TmBi2O4Br (P4/mmm): theory against experiment

### Lattice constant c
| source | value | notes |
|---|---|---|
| GGA-PBEsol | 9.103 Å | calculated |
| expt. | 9.137 Å | diffraction |

### Lattice constant a
| source | value | notes |
|---|---|---|
| GGA-PBEsol | 3.845 Å | calculated |
| expt. | 3.853 Å | diffraction |

### Volume
| source | value | notes |
|---|---|---|
| r2SCAN+rVV10 | 16.83 Å³/atom | calculated |
| PBEsol+U | 16.84 Å³/atom | calculated |
| MACE-MPA-0 (machine-learned potential) | 17.54 Å³/atom | calculated |
| GGA-PBEsol | 16.82 Å³/atom | calculated |
| r²SCAN | 17.13 Å³/atom | calculated |
| HSE | 17.18 Å³/atom | calculated |
| expt. | 16.95 Å³/atom | diffraction |